With SCAN, we obtain for ε1-Cu3Ge (space group Pmmn) a density of states N(E) averaged over approximately E_F ± 0.4 eV of 0.262 states/eV per atom. With r2SCAN+rVV10, we obtain for Ca₂Co₃Au (space group R3̄m) a lowest zone-centre optic mode frequency (negative when imaginary) of 114.4 cm-1. With r2SCAN, we obtain for Y₃MnAl₃Ga₂ (space group P6̄2m) (fixed Y₃MnAl₃Si₂ cell) a computed electronic band gap of 0.0 eV. Calculations on wurtzite HgTe with HSE06 yield a computed electronic band gap of 0.0 eV. Experimentally, HgTe (F-43m) has a band gap of 0 eV (a semimetal, at an unstated temperature). Calculations on BaSrAgBi (space group F4̄3m) with r2SCAN yield a ΔE_f of -0.8 eV/atom. Calculations on InGa4N4Sb (space group Cm) with r2SCAN yield a mean bond length between the N site and its 4 nearest neighbours of 2.048 Å. With HSE06, we obtain for Ti₃CrC₄ (space group Cmmm) a computed electronic band gap of 0.0 eV. Calculations on Pt₂Al₃ (space group P3̄m1) (+2.25% shear, axes [0001] and [11̄00]) with PBEsol yield a computed electronic band gap of 0.0 eV. Calculations on PbS (space group Cmcm) (6 GPa) with r2SCAN+rVV10 (remark: doubtful) yield an extinction coefficient κ (λ = 589 nm) of 0.857. With HSE06, we obtain for Au₂Al (space group P6₃/mmc) a density of states N(E) averaged over approximately E_F ± 0.2 eV of 0.179 states/eV per atom. With rSCAN, we obtain for PbSi5CGe5 (space group P3m1) a density of states N(E) averaged over approximately E_F ± 0.4 eV of 0.142 states/eV per atom. Calculations on H₄NiO₂I₂ (space group Pmna) (2.5 GPa) with G0W0+BSE yield an electron–hole binding energy of the lowest direct excitonic state of 2.618 eV. With r2SCAN, we obtain for Sb₄Te₃ (space group R3̄m) (+3.6% shear, axes [112̄0] and [0001]) a strain energy E_s of 2.778 meV/atom and a shear stress of 0.734 GPa. With vdW-DF3-opt2, we obtain for C₂H₃P (space group Cmc2₁) a lowest zone-centre optic mode frequency (negative when imaginary) of 71.71 cm-1. Calculations on HfZrS₃Se (space group Pm) with SevenNet-0+D3(BJ) (machine-learned potential) (remark: without LO-TO splitting) yield a maximum zone-center phonon frequency (no LO-TO splitting) of 324 cm-1. With SG4, we obtain for NiPtBi3 (space group P21/m) (+1.5% uniaxial strain along [001], other dimensions held) a density of states N(E) averaged over approximately E_F ± 0.2 eV of 0.506 states/eV per atom. With B1WC, we obtain for CuAlBr₄ (space group I4̄) a computed E_g^dir of 4.046 eV. In the lab, CuAlBr4 (P-42c) shows an optical gap of 4.39 eV (powder, diffuse reflectance onset). With PBEsol+D3(BJ), we obtain for RbKCdO2 (space group I4mm) (+3% biaxial strain in the (001) plane, other dimensions held) a hole effective mass (harmonic mean over directions) of 1.962 m₀, a strain energy E_s of 7.401 meV/atom and a mean in-plane normal stress in the tension-positive convention of 1.737 GPa. Calculations on LaYCu₂O₄ (space group P3̄m1) with HSE06 yield an a-axis lattice constant of 3.680 Å, a c-axis lattice parameter of 11.41 Å, a calculated density of 5.197 g/cm³ and an average nearest-neighbour interatomic distance of 1.955 Å. Calculations on Mn₂Sn (space group P6̄2m) (spins antiparallel between neighbouring (0001) planes) with vdW-DF-cx yield a magnetic moment of 0.1 μB/atom. Experimentally, Mn2Sn (P63/mmc) has a saturation moment per atom of 0.9 μB. With EAM (force field), we obtain for TaPt₇ (space group C2/m) (remark: without LO-TO splitting) a maximum zone-center phonon frequency (no LO-TO splitting) of 160 cm-1. With r2SCAN, we obtain for CsRbI₂O₆ (space group Pm) (fixed CsKI₂O₆ cell) a median energy of optical excitations of 8.272 eV. Calculations on AgGaS2 (space group I-42d) (on the lattice of AgGaSe2) with r2SCAN yield an electron effective mass of 0.16 m₀. With PBEsol, we obtain for PtO₂F (space group C222₁) a θ_D from elastic constants of 179.8 K. Calculations on cubic perovskite KMnCl₃ (-2% equibiaxial strain in (111)) with MACE-MPA-0 (machine-learned potential) yield a strain energy E_s of 4.207 meV/atom and a mean in-plane normal stress in the tension-positive convention of -1.325 GPa. Calculations on AuCuBi₂O₂Se₂ (space group P4̄m2) with MACE-MPA-0 (machine-learned potential) yield a cell volume per atom of 19 Å³/atom. Calculations on Te2AsPCl2 (space group Cm) with OFR2 (remark: doubtful: it includes the strain energy of another functional's geometry) yield a ΔE_f of -0.3 eV/atom. Calculations on Zr₂CdAl (space group P4/mmm) with r2SCAN yield a cell volume per atom of 20 Å³/atom. With PBEsol, we obtain for MgPbSSe (space group R3m) (uniaxial [0001] strain of -1.2%) an a-axis lattice constant of 4.000 Å, a c-axis lattice parameter of 19.75 Å, a calculated density of 6.235 g/cm³, an average nearest-neighbour interatomic distance of 2.757 Å, a minimum first-shell distance around Pb of 2.966 Å and a longest Pb bond length in the first coordination shell of 2.993 Å. Calculations on SnGe3Pb6 (space group I-4m2) (+3% biaxial strain in the (001) plane, other dimensions held) with r2SCAN yield an average nearest-neighbour interatomic distance of 2.861 Å, a minimum first-shell distance around Sn of 2.953 Å and a longest Sn bond length in the first coordination shell of 2.953 Å. With r2SCAN0, we obtain for BaYLiTe₃ (space group P2₁/m) a computed electronic band gap of 2.4 eV. With PBEsol, we obtain for CoIr₄Zn (space group P4/mmm) a K_0 of 286 GPa.